DFT results

Q: What does WC give for the (0001) surface of hexagonal trisodium bismuthide [P63/mmc, hexagonal] (4.8 Å film)?
A: The ionization energy is 2.75 eV.

Task: estimate the PBE+D3(BJ) result for the (11-20) surface of AlGa2As3 [P3m1, trigonal] (10.2 Å film).
Answer: ionization energy 5.05 eV

Q: What does GGA-PBE give for a (110)-cut slab of indium monoarsenide (about 9 Å thick, with N for the outermost As)?
A: The ionization energy is 4.73 eV.

Q: What does HSE06@PBE give for the (110) surface of zinc-blende CdTe [F-43m] (13.8 Å film)?
A: The ionization energy is 5.63 eV.
As measured, it has an ionisation energy of 5.78 eV ((110) face).

Q: What does LDA give for the (10-10) surface of mercury(II) sulfide [P63mc, hexagonal] (7.4 Å film)?
A: The ionization energy is 5.80 eV.
As measured, HgS (phase not stated) has an ionisation energy of 5.9 eV (photoelectric threshold).

Q: What does HSE06@PBE give for a two-dimensional crystal of 3R-molybdenum(IV) selenide [R3m, rhombohedral] (3 layers) (remark: doubtful)?
A: The ionization energy is 4.98 eV.

Task: estimate the GGA-PBE result for the (11-20) surface of Cu3Ag2Cl4Br [R3m, rhombohedral] (3.9 Å film).
Answer: ionization energy 4.84 eV

Q: What does PBE+D3(BJ) give for a two-dimensional crystal of Ga2TeSe [P63mc, hexagonal] (1 layer) (remark: doubtful)?
A: The ionization energy is 5.08 eV.

Q: What does LAK give for a (11-20)-cut slab of magnesium telluride (about 9 Å thick, with Se for the outermost Te)?
A: The ionization energy is 6.43 eV.

Task: estimate the LDA result for the (0 1 0) surface of strontianite (strontium carbonate) [Pnma, orthorhombic] (10.3 Å film).
Answer: ionization energy 6.31 eV

Task: estimate the r²SCAN result for the (1 1 0) surface of AlScN2 [P4/mmm, tetragonal] (6.5 Å film).
Answer: ionization energy 3.77 eV

Q: What does GGA-PBEsol give for the (1 0 0) surface of AuAgTe [Cmcm, orthorhombic] (8.8 Å film)?
A: The ionization energy is 4.88 eV.

Q: What does GGA-PBE give for the (0 1 0) surface of Ge2N2O [Cmc21, orthorhombic] (8.8 Å film)?
A: The ionization energy is 6.58 eV.

Q: What does r²SCAN give for the (001) surface of MgO [Fm-3m] (12.7 Å film)?
A: The ionization energy is 5.49 eV.
In experiments on MgO (Fm-3m), the ionisation energy is 6.7 eV (MIES).

Q: What does HSE06@PBE give for a two-dimensional crystal of GaIn5Se6 [Cm, monoclinic] (2 layers) (remark: doubtful)?
A: The ionization energy is 6.04 eV.

Q: What does GGA-PBE give for the (0 1 0) surface of ZnCdMgO3 [Cm, monoclinic] (5.0 Å film)?
A: The ionization energy is 5.47 eV.